Within PBE, chalcopyrite CuGaSe2 (space group I-42d) is found to have a lattice parameter a of 5.682 Å and a c-axis lattice parameter of 11.25 Å. As measured, it has a = 5.618, c = 11.01 Å (chalcopyrite, 298 K).
TlSe-type TlInTe2 was studied in PET-OMat-S (machine-learned potential), where its heat of formation equals -0.39 eV/atom.
A two-dimensional crystal of Hf2ZrSe6 (space group C2/m) (thickness of 2 layers) was studied in rev-vdW-DF2, where its ionization potential (IP) equals 5.76 eV.
Within rev-vdW-DF2, SnGeSe2 (space group Pmc21) is found to have an atomic volume of 25.5 Å^3/atom.
A two-dimensional crystal of AlN was studied in PBEsol, where its conduction band minimum below the vacuum level equals 2.45 eV.
Ta substituting for W in WO3 (space group Cmcm) (1 in 8) was studied in r²SCAN+rVV10, where its computed largest E_g near the Fermi energy equals 1.631 eV and its computed energy gap between occupied and unoccupied states equals 0.000 eV. Measurements on undoped WO3 (P21/c) find a band gap of 2.6 eV (bulk).
Within PBE, La2AuZn (space group P4/mmm) (remark: without LO-TO splitting) is found to have an ω_max(Γ) of 111 cm-1.
Hf4Ni7Ge6 (space group Im-3m) was studied in MS2, where its D(E) averaged from about 0.4 eV below to about 0.4 eV above E_F equals 0.750 states/eV per atom.
Within PBE, a (110) slab of GeSiO4 (space group I41md) (8.7 Å thin film) is found to have a surface energy γ of 0.81 J m-2.
The (110) surface of ScNbSi4 (space group F222) (4.2 Å film) was studied in PBEsol, where its avg. NN distance r_NN equals 2.511 Å, its extent of the slab's atomic coordinates along the surface normal equals 2.576 Å and its minimum interatomic distance equals 2.427 Å.
Within AM05, Mg2Zn2SnSiO8 (space group Imm2) (remark: doubtful) is found to have a hole effective mass (harmonic mean over directions) of 2.117 m0.
Within HSEsol, a (100) slab of HfTiO4 (space group I-4m2) (7.7 Å thin film) is found to have a computed smallest direct gap of 5.028 eV.
c-BAs was studied in HSE06, where its computed energy band gap equals 1.88 eV. Experimentally, it has a band gap of 1.8 eV (approximate value).
The (100) surface of CsLaCdN2 (space group Cmc21) (5.6 Å film) was studied in PBEsol, where its E_vac − E_F equals 2.19 eV.
The (11-20) surface of RuPt (space group P-6m2) (9.6 Å film) was studied in r²SCAN, where its avg. NN distance r_NN equals 2.598 Å, its extent of the slab's atomic coordinates along the surface normal equals 8.143 Å and its minimum interatomic distance equals 2.486 Å.
Within PBE, YSc4N5 (space group I4/m) (remark: doubtful: it includes the strain energy of another functional's geometry) is found to have a heat of formation of -1.90 eV/atom.
A sheet of Ge2SSe (space group P21/m) (2 layers) was studied in PBE0@PBE, where its computed smallest direct gap equals 2.603 eV. When bulk Ge2SSe (alloy, Pnma) is measured, the smallest direct gap is 1.38 eV (polarised absorption and photoreflectance).
A (100) slab of rutile HfO2 (9.6 Å thin film) was studied in MACE-MPA-0+D3(BJ) (machine-learned potential), where its surface energy γ equals 1.46 J m-2.
A (0001) slab of Pd2In3 (space group P-3m1) (5.6 Å thin film) was studied in PBE, where its D(E) averaged from about 0.2 eV below to about 0.2 eV above E_F equals 0.513 states/eV per atom.
The (100) surface of KAuS (space group Cmcm) (9.4 Å film) was studied in WC, where its surface energy γ equals 0.28 J m-2.
Within WC, a (111) film of NiSi2 (about 12 Å thick) is found to have a D(E) averaged from about 0.2 eV below to about 0.2 eV above E_F of 0.302 states/eV per atom.
ilmenite NiTiO3 was studied in PET-OMat-S (machine-learned potential) (remark: not the ground state), where its atomic volume equals 10.4 Å^3/atom. In the lab, NiTiO3 (R-3) shows a volume of 10.08 Å³/atom (diffraction).
A neutral Ga interstitial in Ga3AsSb2 (space group P3m1) (24-atom cell, from the pure elements) was studied in PET-OMat-S (machine-learned potential), where its formation enthalpy equals 1.36 eV.
FeCoTi2 (space group Fm-3m) was studied in PBE, where its computed energy band gap equals 0.00 eV.
Within PBEsol0, neutral antisite antimony on the arsenic sublattice (Sb_As) in Ga3As2Sb (space group Cm) (simulation box of 30 atoms) is found to have a computed largest E_g near the Fermi energy of 1.417 eV and a computed energy gap between occupied and unoccupied states of 1.417 eV.
A (0001)-oriented slab of Si3N4 (approximately 7 Å thick, with As on the outermost N sites) was studied in HSE06@PBE, where its computed energy band gap equals 1.91 eV.
Within r²SCAN, Sn3Si3N8 (space group Pm) is found to have a computed energy band gap of 1.94 eV.
Within PET-MAD-S 1.6 (machine-learned potential), Ga2Te5 (space group I4/m) is found to have a heat of formation of -0.31 eV/atom.
A neutral sulfur vacancy defect (Vac_S) (next to 1 Li and 3 Zr) in LiCuZr4S8 (space group I-4m2) (supercell size: 28 atoms, reference: pure elements) was studied in PET-MAD-S 1.6 (machine-learned potential), where its formation enthalpy equals 4.20 eV.
B2SbAs (space group P-4m2) was studied in PET-OMAD-S (machine-learned potential), where its bulk elastic modulus equals 114 GPa.
Within PET-OMAD-S (machine-learned potential), AlBP2 (space group Cm) is found to have an atomic volume of 15.5 Å^3/atom.
Within PBE, rock-salt TiN (space group Fm-3m) (remark: doubtful: it includes the strain energy of another functional's geometry) is found to have a heat of formation of -1.73 eV/atom. When it is measured, the formation enthalpy is -336.07 kJ/mol (298 K).